First-principles data

Calculations on VFe (Fd-3m) with DFT (r2SCAN) yield a volume of 12 Å³/atom. Measurements on VFe (Pm-3m) find a volume of 12.32 Å³/atom (diffraction).
Calculations on the thallium tin sulfide TlSnS3 (No. 2) with r²SCAN+rVV10 yield a volume of 26 Å³/atom.